Formula & Space group & System & expt. & Method & Remark & Result \\
\hline
wurtzite CdTe & P63mc & - & CdTe (zincblende, F-43m): bulk modulus = 42 GPa (powder, high-pressure XRD) & Stillinger-Weber (force field) & - & bulk modulus 43 GPa \\
HfLa$_2$Sc & Pmm2 & - & - & LDA & - & density 7.907 g/cm³; mean distance to the nearest neighbour 3.213 Å; lattice constant a 3.286 Å; lattice constant b 5.490 Å; lattice constant c 5.836 Å; mean distance from the Hf site to its 12 nearest neighbours 3.319 Å \\
alpha-lithium aluminium oxide & R$\bar{3}$m & under 6 GPa pressure & - & PBE & - & change in volume -3.947 % \\
AsNb$_2$O$_{10}$Ta & Pm & - & - & MS2 & doubtful: it includes the strain energy of another functional's geometry & formation energy -2.21 eV/atom \\
elemental bismuth-I & - & - & volume = 35.38 Å³/atom (diffraction) & PBE & - & volume 37.2 Å³/atom \\
C$_3$Mo$_2$Nb$_2$Ta$_2$ & C2/m & (001) in-plane biaxial strain of +3% & - & LDA & - & density of states within about 0.2 eV of the Fermi level 0.413 states/eV per atom \\
PbGeSiO6 & P2 & - & - & r2SCAN & - & volume 17.6 Å³/atom \\
HfO$_4$W & Pc & - & - & SevenNet-0 (machine-learned potential) & - & shear modulus (Hill average) 39.04 GPa; Young's modulus (Hill average) 108.0 GPa; Poisson's ratio (Hill average) 0.383; longitudinal speed of sound in a polycrystal 4.527 km/s; transverse speed of sound in a polycrystal 1.974 km/s; elastic Debye temperature 291.7 K \\
MnZn & Pm$\bar{3}$m & - & Mn0.50Zn0.50 (alloy, β1, CsCl type, Pm-3m): ordered moment = 3.4 μB (for Mn, canted, total Mn moment, neutron diffraction) & PBE & - & density of states within about 0.2 eV of the Fermi level 0.492 states/eV per atom; mean Fermi velocity 2.884 10⁵ m/s; spin polarisation near the Fermi level -54.34 %; largest spin moment on one atom 2.770 μB \\
Al$_3$As$_6$Ga$_4$P & R3m & under 1.5 GPa pressure & - & PBEsol & - & volume 22.0 Å³/atom \\
CoRu & R$\bar{3}$m & +5.4% shear, axes [11$\bar{2}$0] and [1$\bar{1}$00] & - & PBEsol & not the ground state & density of states within about 0.2 eV of the Fermi level 1.375 states/eV per atom; mean Fermi velocity 4.054 10⁵ m/s; spin polarisation near the Fermi level -8.37 %; largest spin moment on one atom 0.909 μB; energy relative to the unstrained cell 19.31 meV/atom; shear stress 9.484 GPa \\
ordered InP$_{0.5}$As$_{0.5}$ & Cm & under uniaxial strain of +2% in the [100] direction & - & MACE-MPA-0 (machine-learned potential) & - & volume 28.3 Å³/atom \\
D022 VPd3 & I4/mmm & +2.4% biaxial strain in the (001) plane & - & PBEsol & - & strain normal to the (001) plane -2.697 % \\
TiNbAlC & P-6m2 & -1% biaxial strain in the (0001) plane & - & PET-MAD-S 1.6 (machine-learned potential) & - & volume 13.9 Å³/atom \\
CdBeSeTe & P3m1 & - & - & PBE & - & volume 26.0 Å³/atom \\
RuNiSi4 & R-3m & at 1.5 GPa & - & PBEsol & - & density of states within about 0.2 eV of the Fermi level 0.345 states/eV per atom \\